Simulation summary

CoPd3 (P4/mmm) by SOGGA -> density of states within about 0.2 eV of the Fermi energy 1.022 states/eV per atom, spin polarization around the Fermi energy -52.30 %, largest local magnetic moment (spin contribution) 2.021 Bohr magnetons; vs lab value: CoPd3 (phase not stated): ordered moment 2 μB (for Co, neutron diffraction)
BeZn2CdSe4 (P-42m), in the BeZn2CdS4 lattice by evGW@r2SCAN -> calculated minimum vertical band gap 3.608 eV
ZrV2C2 (R-3m) by PET-MAD-S 1.6 (machine-learned potential) -> volume per atom 12 Å^3/atom
GaAl2N2P (P3m1), -2.25% uniaxial strain along [11-20], other dimensions held by DFT-PBEsol -> calculated VBM–CBM gap 0.0 eV
Fr2KIBr2 (C2/m) by DFT-r2SCAN -> static ε_r 6
TiCo2P2 (P-3m1) by MACE-MPA-0 (machine-learned potential) (remark: without LO-TO splitting) -> top zone-centre optical mode 397 cm-1
Zr2CO (R-3m), at 2 GPa by DFT (LDA) -> density of states within about 0.2 eV of the Fermi energy 0.291 states/eV per atom, ⟨v_F⟩ 6.940 10⁵ m/s
Mn3HgS2Se2 (R3m) by DFT-r2SCAN (remark: not the ground state) -> E_f -0.8 eV/atom
K2CrO2 (P-3m1) by DFT-PBEsol -> lowest zone-centre optic mode frequency (negative when imaginary) -84.34 cm-1
LiPtGa (P63/mmc) by MS0 -> E_f -0.7 eV/atom
Ba2SrZn3O6 (C2) by DFT-r2SCAN -> harmonic average of the effective mass of holes over crystal directions 2.250 m0, highest Γ-point phonon frequency of the simulation cell 640.2 cm-1, energy of mixing ΔE_mix (reference states: BaZnO2 and SrZnO2, both in space group P3121) 1.794 meV atom⁻¹
Ge3P4 (P-43m) by PBEsol on HSE06 bands + SOC -> electron mobility averaged over all directions at 300 K 625.9 cm² V⁻¹ s⁻¹, directionally averaged hole mobility at 300 K 105.4 cm² V⁻¹ s⁻¹
YCu3Al2 (Cmmm) by DFT-HSE06 -> volume per atom 16 Å^3/atom
La4CuIn3 (Pmm2), +1% [010] uniaxial strain by vdW-DF2 -> volume per atom 34 Å^3/atom
Hf3AgGa2 (P4/mmm) by PET-OMat-S (machine-learned potential) -> Voigt–Reuss–Hill shear modulus 38.15 GPa, VRH-averaged elastic modulus E 102.5 GPa, single-crystal elastic constant C11 148.0 GPa, single-crystal elastic constant C12 77.79 GPa, single-crystal elastic constant C13 97.10 GPa, single-crystal elastic constant C33 138.1 GPa
NaAg4Br5 (I4/mmm), under biaxial strain of +1.6% in the (001) plane, other dimensions fixed by GFN1-xTB (tight binding) -> total energy per atom referenced to zero strain 3.985 meV atom⁻¹, average of the two in-plane principal stresses (tension taken as positive) 1.522 GPa
antiperovskite Co3InN by WC -> total magnetic moment per atom 0.5 μ_B/atom
MgLuNO (P4/mmm) by LAK -> E_f -2.3 eV/atom
TiAu4 (I4/m) by vdW-DF-C09 -> density of states within about 0.4 eV of the Fermi energy 0.738 states/eV per atom
CrGe4 (Im-3m) by DFT-HSE06 -> E_f 0.3 eV/atom
lanthanum(III) telluride (R-3c) by DFT-r2SCAN -> m_e* 0.98 m0
Ag8Ga (I4/mmm) by GFN1-xTB (tight binding) -> single-crystal elastic constant C44 27.30 GPa, Poisson's ratio (Hill) 0.417, isotropic aggregate V_P 3.624 km s⁻¹, transverse elastic wave velocity in the polycrystal 1.370 km s⁻¹, θ_D^el 174.5 K
Ta2NbPtS8 (Pmm2) by r2SCAN+rVV10 -> calculated VBM–CBM gap 0.0 eV
scheelite-type LuVO4 (I41/a), +1% biaxial strain in the (110) plane, other dimensions held by DFT-HSE06 -> calculated minimum vertical band gap 4.141 eV; vs lab value: unstrained LuVO4 (I41/amd): band gap 3.87 eV (luminescence excitation spectra)